{"formula": "VNiSi", "sg": "F-43m", "case": "(110)-oriented surface, 7.7 Å thick layer", "xc": "DFT (PBE)", "total magnetic moment per atom [μB/atom]": 0.00}
{"formula": "InOBr", "sg": "Pmmn", "case": "sheet, 2 layers", "xc": "PBE+D3(BJ)", "IP [eV]": 7.17}
{"formula": "RbCeOSe", "sg": "Pmm2", "case": "point defect As(Se), ε_biaxial = +1.2%, strain plane (001) in the ordered-cell basis, As doping level 25%", "xc": "DFT (PBEsol)", "net spin magnetization integrated over the cell [μ_B]": 2.998, "maximum spin magnetic moment on a single atom [μ_B]": 0.685}
{"formula": "ordered CdS0.5Se0.5", "sg": "P3m1", "xc": "r2SCAN meta-GGA", "lattice parameter a [Å]": 4.252, "unit-cell parameter c [Å]": 6.936}
{"formula": "antifluorite Li2Se", "sg": "Fm-3m", "xc": "r2SCAN meta-GGA", "average volume per atom [A^3/atom]": 17.9, "lab value": "volume 18.05 Å³/atom (diffraction)"}
{"formula": "PtPd3Ni2Si3", "sg": "Amm2", "case": "(010)-oriented surface, 5.3 Å thick layer", "xc": "DFT-LDA", "remark": "doubtful: it includes the strain energy of another functional's geometry", "surface energy γ [J/m²]": 2.47}
{"formula": "PtPdSi2", "sg": "Pmn21", "case": "(100)-oriented surface, 5.3 Å thick layer", "xc": "DFT-LDA", "vacuum work function [eV]": 4.96}
{"formula": "SnCuO2", "sg": "P4mm", "xc": "r2SCAN+D3(BJ)-ATM", "remark": "doubtful: it relaxed to a cell whose proportions differ from the given one's by over 8%", "calculated electronic band gap [eV]": 0.00}
{"formula": "LiCaN", "sg": "Pnma", "case": "(010) surface, 3.6 Å film", "xc": "TPSS", "EA [eV]": 1.95}
{"formula": "ordered Al0.75Ga0.25N", "sg": "Cm", "xc": "PET-OMAD-S (machine-learned potential)", "highest Γ-point phonon frequency of the simulation cell [cm-1]": 704.7}
{"formula": "FePtNi", "sg": "P3m1", "case": "(11-20) surface, 6.6 Å film", "xc": "DFT (PBEsol)", "total magnetic moment per atom [μB/atom]": 1.31}
{"formula": "germanium disulphide", "sg": "P42/nmc", "case": "2D sheet, 3L", "xc": "HSE06@PBE", "calculated electronic band gap [eV]": 2.29, "lab value": "bulk GeS2 (phase not stated): band gap 3.4 eV"}
{"formula": "antimony(III) sulfide", "sg": "C2/m", "case": "2D sheet, 2L", "xc": "PBE+D3(BJ)", "EA [eV]": 4.81}
{"formula": "Fe4Co", "sg": "C2/m", "case": "(100)-oriented surface, 10.4 Å thick layer", "xc": "r2SCAN meta-GGA", "remark": "doubtful", "vacuum work function [eV]": 4.56}
{"formula": "Mo5B2Si", "sg": "Fmmm", "case": "point defect Ga(Si), sublattice concentration 1/4", "xc": "DFT (PBEsol)", "lattice parameter a [Å]": 8.503, "length of lattice vector b [Å]": 8.507, "unit-cell parameter c [Å]": 11.04, "average nearest-neighbor distance at the 10-coordinate dopant site [Å]": 2.621, "ΔV_atom/V_atom [%]": 0.516}
{"formula": "BaSrIrO4", "sg": "I4mm", "xc": "r2SCAN+rVV10", "average volume per atom [A^3/atom]": 14.5}
{"formula": "ordered Mg0.5Zn0.5F2", "sg": "Cmmm", "case": "point defect H(i)×, -2% biaxial strain in the (001) plane ({001} in the parent tetragonal cell), 24-atom supercell", "xc": "DFT (PBE)", "remark": "doubtful", "maximum spin magnetic moment on a single atom [μ_B]": 0.239}
{"formula": "ordered Al₀.₅Ga₀.₅B₂N₃", "sg": "No. 6", "case": "zinc incorporated on the boron sublattice (site 1 of 4), 1-in-8 replacement", "xc": "DFT (PBEsol)", "remark": "doubtful: the moment doesn't fit the electron count, so bands are partly filled on this k-mesh", "calculated widest band gap in the vicinity of the Fermi level [eV]": 2.582, "calculated ε(lowest unoccupied) − ε(highest occupied) [eV]": 0.000}
{"formula": "ordered Sn0.5Si0.5Ge2Pb", "sg": "Amm2", "xc": "PET-MAD-S 1.6 (machine-learned potential)", "modulus of rigidity (Hill average) [GPa]": 24.31, "Young's modulus E in the Hill approximation [GPa]": 63.02, "highest Γ-point phonon frequency of the simulation cell [cm-1]": 338.6, "energy relative to the composition-weighted average of SnSi3Ge4 and SnPb3Ge4 in their Amm2 forms [meV per atom]": 31.43, "Poisson's ratio νH in the Hill approximation": 0.296, "vL (polycrystal) [km s⁻¹]": 3.673}
{"formula": "Ge3Si", "sg": "R-3m", "case": "neutral Ge-on-Si antisite, 32-atom cell", "xc": "GFN1-xTB (tight binding)", "calculated ε(lowest unoccupied) − ε(highest occupied) [eV]": 0.084}
{"formula": "ZrTiNbN3", "sg": "Imm2", "case": "(010)-oriented surface, 6.6 Å thick layer", "xc": "rev-vdW-DF2", "vacuum work function [eV]": 2.96}
{"formula": "In2GaP3", "sg": "Imm2", "case": "(010)-oriented surface, 12.1 Å thick layer", "xc": "r2SCAN meta-GGA", "average nearest-neighbour interatomic distance [Å]": 2.430, "slab thickness between the outermost nuclei [Å]": 10.42, "minimum distance between any two atoms [Å]": 2.366}
{"formula": "Pb3Ti2SnO9", "sg": "Pm", "case": "point defect Va(Pb)× (site 2 of 3), vs. pure elements, 30 atoms/cell", "xc": "vdW-DF-C09", "remark": "doubtful: it includes the strain energy of another functional's geometry", "formation enthalpy [eV]": 4.68}
{"formula": "MnNiAl2", "sg": "P4/mmm", "case": "(110)-oriented surface, 4.0 Å thick layer", "xc": "SevenNet-l3i5 (machine-learned potential)", "surface energy γ [J/m²]": 1.64}